DFT results

1. InPbTe (space group C2/m, No. 12): HSE06+D3(BJ) calculated band gap 0.0 eV
2. SrRh₂Sn₂ (space group P4/nmm, No. 129): HSE06 hybrid DFT calculated band gap 0.0 eV
3. ordered Hg₀.₅Zn₀.₅S (space group Pmc2₁, No. 26), (010) slab, 20.7 Å film: r2SCAN meta-GGA calculated band gap 1.2 eV
4. MnFe4 (space group R-3m): HSE06 hybrid DFT calculated band gap 0.0 eV
5. Mg₂CuAs₂O₈ (space group P1̄, No. 2), (001) slab, 18.6 Å film: HISS calculated band gap 5.2 eV
6. PrCd₂ (space group P6/mmm, No. 191): DFT-LDA calculated band gap 0.0 eV
7. germylpotassium (space group P2₁/m, No. 11): GGA-PBEsol calculated band gap 2.3 eV
8. ordered CdSiP₁.₅As₀.₅ (space group C2, No. 5): WC calculated band gap 1.2 eV
9. α-TeVO4 (space group P21/c), (001) surface, 6.0 Å film: HSE12 calculated band gap 3.9 eV
10. Y₃FeAl₃Sn₂ (space group P6̄2m, No. 189): mBEEF calculated band gap 0.0 eV
11. AISe (space group R3̄m, No. 166), (112̄0) slab, 9.9 Å film: GGA-PBEsol calculated band gap 0.0 eV; vs lab value: bulk AgInSe2 (I-42d): band gap 1.2 eV (powder, optical band gap)
12. TaRh₄Al₅ (space group P4/mmm, No. 123), (110) slab, 8.3 Å film: HSE06 hybrid DFT calculated band gap 0.0 eV